Computed values

Crystal & Space group & System & Functional & Remark & Result & measured \\
\hline
Cu2C3S3 & P-1 & - & r2SCAN & - & density of states within about 0.4 eV of the Fermi level 0.208 states/eV per atom & - \\
Al3GaB2N6 & P3m1, No. 156 & at 10 GPa & GLLB-SC & - & calculated smallest direct gap 5.759 eV & - \\
MnCu2Cl4 & I-4, No. 82 & - & HSE06 & - & electron effective mass 0.37 m_e & - \\
Ni2Pt4PdMnFe4 & P4mm, No. 99 & - & PET-OMat-S (machine-learned potential) & without LO-TO splitting & highest zone-center phonon 255 cm-1 & - \\
Mg2CdZnO4 & Pm & - & GW (G0W0@PBE) & - & calculated smallest direct gap 2.848 eV & - \\
AlPt2Nb & Fm-3m, No. 225 & on the lattice of NbRu2Al & HSE06 & - & density of states within about 0.2 eV of the Fermi level 0.478 states/eV per atom; mean Fermi velocity 6.373 10⁵ m/s & - \\
Ni6PdFe & P-6m2, No. 187 & - & PET-OMat-S (machine-learned potential) & without LO-TO splitting & highest zone-center phonon 287 cm-1 & - \\
alpha-ThSi2-type LaSi2 & I41/amd & - & PBEsol & - & calculated band gap 0.00 eV & band gap = 0 eV (tetragonal, a metal, no gap) \\
Pt3Ge & Imma & - & r²SCAN+rVV10 & doubtful: the average over energy may be far from the value at the Fermi level itself, and can even change the other way & density of states within about 0.4 eV of the Fermi level 0.308 states/eV per atom & - \\
stannite ZnAg2SiSe4 & I-42m, No. 121 & -1.5% biaxial strain in the (001) plane & HSE12s & - & calculated smallest direct gap 1.675 eV & - \\
ZrBiLaBaO6 & R3, No. 146 & - & SevenNet-0 (machine-learned potential) & without LO-TO splitting & highest zone-center phonon 590 cm-1 & - \\
NbMn2CuO6 & R3, No. 146 & - & r2SCAN & - & volume 10.8 Å³/atom & - \\
C6H3Cl3 & C2/c & at 3 GPa & r²SCAN+rVV10 & - & calculated smallest direct gap 3.386 eV & - \\
Ca3AsClBr2 & P4/mmm, No. 123 & - & optB88-vdW & - & electron effective mass 0.40 m_e & - \\
Au8Mo & I4/mmm, No. 139 & on the lattice of MoIr8 & HSE06 & - & density of states within about 0.2 eV of the Fermi level 0.391 states/eV per atom; spin polarisation near the Fermi level -11.22 %; largest spin moment on one atom 2.349 μB & - \\
Pt5Co3 & P4/mmm, No. 123 & - & PBEsol & - & lowest optical phonon at the zone centre (negative if imaginary) 54.28 cm⁻¹ & - \\
Sn2SiGe2 & R3m, No. 160 & - & PBEsol & - & volume 26.7 Å³/atom & - \\
Ga4In4As6BiSb & Pm, No. 6 & - & r2SCAN & - & density of states within about 0.4 eV of the Fermi level 0.073 states/eV per atom & - \\
Pt2CoCr & P4/mmm, No. 123 & +1.5% biaxial strain in the (001) plane & HSE12s & doubtful: it relaxed to a cell whose proportions differ from the given one's by over 8% & density of states within about 0.2 eV of the Fermi level 0.675 states/eV per atom; spin polarisation near the Fermi level 4.12 %; largest spin moment on one atom 3.705 μB; energy relative to the unstrained cell 156.9 meV/atom; mean in-plane stress, positive in tension 5.614 GPa & - \\
In2TlRbCl4 & P2/m, No. 10 & - & HSE06 & - & calculated smallest direct gap 2.721 eV & - \\
Sn3Ge2SiN8 & R3m, No. 160 & - & SevenNet-0 (machine-learned potential) & - & formation energy 0.03 eV/atom & - \\
VSrAsO6 & P312, No. 149 & - & MGGAC & - & calculated band gap 2.23 eV & - \\
SnV2WS8 & P2/m, No. 10 & - & PBEsol+DMFT & - & largest lasting moment of a d shell in the paramagnet 1.448 μB; largest instantaneous moment of a d shell 2.214 μB; mass enhancement of the quasiparticles 2.135 & - \\
Ga2Hf6C & P4/mmm, No. 123 & - & BEEF-vdW & - & formation energy -0.36 eV/atom & - \\
HgK2SiSe4 & I-42m, No. 121 & - & LDA & - & hole mass (harmonic mean over directions) 0.945 m_e & - \\
BaPt2As & I-42d & - & r2SCAN & - & lattice constant a 5.230 Å; lattice constant c 16.17 Å; density 9.048 g/cm³; mean distance to the nearest neighbour 2.679 Å & - \\
Mg2GeO4 & I-42d, No. 122 & - & HSE06 & - & calculated smallest direct gap 5.165 eV & Mg2GeO4 (spinel, Fd-3m): optical gap = 5.1 eV (film, spectroscopic ellipsometry) \\
CuTbAs2 & P4/nmm, No. 129 & +1.5% biaxial strain in the (001) plane & SevenNet-l3i5 (machine-learned potential) & - & volume 19.2 Å³/atom & unstrained CuTbAs2 (P4/nmm): volume = 18.83 Å³/atom (293 K, diffraction) \\
GaInCu2Te4 & I-42m, No. 121 & - & PET-OMat-S (machine-learned potential) & - & volume 29.6 Å³/atom & - \\
C2H2N2S2 & Pbca, No. 61 & - & r²SCAN+D3(BJ) & - & longest distance from H to its first shell of neighbours 1.082 Å & - \\
Pb3Sn3STe5 & Cm, No. 8 & - & r2SCAN & - & volume 33.0 Å³/atom & - \\
InSnSbTe4 & - & sheet & HSE06 & doubtful: it includes the strain energy of another functional's geometry & formation energy -0.24 eV/atom & - \\